DFT results

Task: estimate the GGA-PBEsol result for ScCuPb (space group F-43m) (on the lattice of ScAuPb).
Answer: lowest zone-center optical phonon frequency (negative if imaginary) 126.5 cm⁻¹

Q: What does r²SCAN give for Mn4SSeTe2 (space group R3m) (on the lattice of Zn4SSeTe2)?
A: The electronic DOS in a window of about ±0.2 eV centered on the Fermi energy is 0.254 states/eV per atom, the near-EF spin polarization is -62.24 % and the maximum site-projected spin moment is 4.481 μ_B.

Q: What does MACE-MPA-0 (machine-learned potential) give for RhSn2 (space group I4/mcm) (+1% biaxial strain in the (110) plane)?
A: The average volume per atom is 20 Å³/atom.
In experiments on unstrained RhSn2 (I4/mcm), the volume is 19.25 Å³/atom (diffraction).

Task: estimate the PBEsol+SOC result for CrAg3S4 (space group P-43m).
Answer: magnetization M 0.1 μB/atom

Task: estimate the PET-OMAD-S (machine-learned potential) result for β-tellurium(VI) oxide (at 6 GPa).
Answer: Voigt–Reuss–Hill shear modulus 89.93 GPa, Hill Young's modulus EH 217.1 GPa, c11 217.2 GPa, c12 24.01 GPa, c13 103.5 GPa and c33 258.1 GPa

Task: estimate the GW (G0W0@HSE06) result for Cd2Si2P3Bi (space group C2).
Answer: calculated smallest direct gap 1.212 eV

Task: estimate the GGA-PBEsol result for Zr3In2Al (space group P4/mmm).
Answer: electronic DOS in a window of about ±0.2 eV centered on the Fermi energy 0.764 states/eV per atom, Voigt–Reuss–Hill shear modulus 52.61 GPa, Hill Young's modulus EH 135.4 GPa, c11 162.9 GPa, c12 71.68 GPa and c13 81.98 GPa

Task: estimate the PET-MAD-S 1.6 (machine-learned potential) result for Li2BaP2 (space group I4/mmm).
Answer: B0 46 GPa

Q: What does LDA give for L10 MnPd (space group P4/mmm) (-2.25% uniaxial strain along [110], other dimensions held)?
A: The electronic DOS in a window of about ±0.4 eV centered on the Fermi energy is 0.654 states/eV per atom, the maximum site-projected spin moment is 3.417 μ_B, the strain energy Es is 7.069 meV/atom and the uniaxial stress σ (positive in tension) is -7.612 GPa.
Experiment gives unstrained MnPd (CuAuI type, P4/mmm) an ordered moment of 4.4 μB (for Mn, 298 K, neutron diffraction).

Task: estimate the SOGGA result for TiNbC (space group R3m).
Answer: formation energy per atom -0.6 eV atom⁻¹

Task: estimate the PET-MAD-S 1.6 (machine-learned potential) result for BAl3Sb4 (space group R3m).
Answer: lowest zone-center optical phonon frequency (negative if imaginary) 43.31 cm⁻¹

Task: estimate the GGA-PBEsol result for pyrite-type tin(IV) oxide (space group Pa-3).
Answer: average volume per atom 11 Å³/atom
When SnO2 (P42/mnm) is measured, the volume is 11.92 Å³/atom (diffraction).

Task: estimate the r²SCAN result for CaAu2AgZn2 (space group P-3m1) (-1% biaxial strain in the (0001) plane).
Answer: lowest zone-center optical phonon frequency (negative if imaginary) 59.48 cm⁻¹

Q: What does GGA-PBEsol give for BaYAgSTeSe (space group Cmc21)?
A: The polycrystalline longitudinal elastic wave velocity vl is 3.832 km s⁻¹, the S-wave velocity of the polycrystalline material is 2.192 km s⁻¹ and the Debye temperature from elastic constants is 243.4 K.

Task: estimate the GGA-PBEsol result for Fe7Pt (space group Im-3m).
Answer: lowest zone-center optical phonon frequency (negative if imaginary) 122.3 cm⁻¹

Q: What does HSE06+D3 give for γ′-GaSe (space group R-3m) (-1.5% biaxial strain in the (0001) plane)?
A: The calculated smallest direct gap is 2.156 eV, the strain energy Es is 4.407 meV/atom and the average in-plane stress (σxx + σyy)/2 (tensile > 0) is -1.620 GPa.
Experimentally, unstrained GaSe (2H epsilon layered hexagonal, P-6m2) has a smallest direct gap of 2.02 eV (300 K, optical absorption).

Q: What does MACE-MPA-0 (machine-learned potential) give for Ag2PS3 (space group Imm2)?
A: The B0 is 52 GPa.

Q: What does GAM give for Ni5Pd3Ag2 (space group C2)?
A: The magnetization M is 0.4 μB/atom.

Task: estimate the r2SCAN+D3(BJ)-ATM result for Na3Ag2AuF6 (space group C2/m) (+1.6% biaxial strain in the (001) plane, other dimensions held).
Answer: calculated band gap Eg 2.4 eV

Task: estimate the PET-OMAD-S (machine-learned potential) result for Nb7Au (space group P4/mmm).
Answer: average volume per atom 17 Å³/atom

Q: What does r²SCAN give for LaTiPt2Zn (space group I-4m2) (+1.5% biaxial strain in the (100) plane)?
A: The lattice parameter c is 12.16 Å, the crystallographic density Dx is 10.71 g cm⁻³, the mean NN distance is 2.709 Å, the minimum distance from La to its nearest neighbors is 3.175 Å, the d_max from La to its first coordination shell is 3.196 Å and the relative change in the (100) interplanar spacing is -2.534 %.

Q: What does BLYP give for GaAlB2N4 (space group R3m)?
A: The hole effective mass (harmonic mean over directions) is 0.650 m0.

Q: What does bond-order (force field) give for ordered Cd0.4Zn0.6Te (space group I-4m2) (+2.4% shear strain between [100] and [001])?
A: The lowest zone-center optical phonon frequency (negative if imaginary) is 44.16 cm⁻¹.

Q: What does PBEsol+DMFT give for SrNi2F6 (space group P-31m)?
A: The calculated band gap Eg is 7.5 eV.

Q: What does LDA give for ordered Hf0.75Zr1.25S (space group Cm)?
A: The electronic DOS in a window of about ±0.4 eV centered on the Fermi energy is 0.449 states/eV per atom.

Q: What does r²SCAN give for Mg3Ir2RhAl3 (space group P-62m)?
A: The phonon-induced electrical resistivity parallel to the basal plane at 300 K is 12.73 μΩ cm, the c-axis ρe-ph at 300 K is 33.64 μΩ cm, the dimensionless electron–phonon coupling λel-ph is 0.404 and the electron mean free path λ (300 K) is 8.529 nm.

Task: estimate the GGA-PBEsol result for NaLiSe (space group P4/nmm).
Answer: Voigt–Reuss–Hill shear modulus 20.52 GPa, Hill Young's modulus EH 50.60 GPa, c11 66.56 GPa, c12 7.18 GPa and c13 20.33 GPa

Q: What does Hartree-Fock give for Li5H4F (space group R-3m)?
A: The calculated band gap Eg is 11.7 eV.

Task: estimate the GGA-PBEsol result for Pt2CoNiCu2Al4 (space group Cm).
Answer: polycrystalline longitudinal elastic wave velocity vl 5.099 km s⁻¹, S-wave velocity of the polycrystalline material 2.437 km s⁻¹ and Debye temperature from elastic constants 336.9 K

Task: estimate the optB88-vdW result for IrPtGe4 (space group P4/mmm).
Answer: electronic DOS in a window of about ±0.2 eV centered on the Fermi energy 0.308 states/eV per atom

Q: What does SevenNet-0 (machine-learned potential) give for Pt3MoSe2Te6 (space group P3m1) (remark: doubtful: it includes the strain energy of another functional's geometry)?
A: The formation energy per atom is -0.3 eV atom⁻¹.

Task: estimate the GGA-PBEsol result for AgCuSn (space group Cc).
Answer: crystallographic density Dx 9.327 g cm⁻³, mean NN distance 2.776 Å, cell parameter a 8.465 Å, unit-cell parameter b 4.876 Å, lattice parameter c 5.943 Å and conventional unit cell angle β 122.6 degrees